When KSrCa3Co8GaGe7 (P4/nmm) is calculated with r2SCAN+rVV10, the volume is 18.5 Å³/atom. When O2Rb2Sn (P212121, no. 19) is calculated with DFT (r2SCAN), the volume is 24.4 Å³/atom. When it is measured, the volume is 24.10 Å³/atom (diffraction). When AlP (I-43d) is calculated with DFT (r2SCAN), the volume is 19.8 Å³/atom. We ran DFT (r2SCAN) on Ca2Hf2Lu6Te15 (P-1, no. 2) and found that its volume is 33.5 Å³/atom. When La5Tl3 (I4/mcm, no. 140) is calculated with DFT (r2SCAN), the volume is 33.3 Å³/atom. When ThIrGe (P63/mmc) is calculated with DFT (r2SCAN), the volume is 21.3 Å³/atom. When Ba2BiNi8O32Sr2V7 (P1, no. 1) is calculated with r2SCAN+U, the volume is 12.3 Å³/atom. We ran DFT (PBEsol) on Ca8Ga9O42RbSi6Ta2W (C2, no. 5) and found that its volume is 12.5 Å³/atom.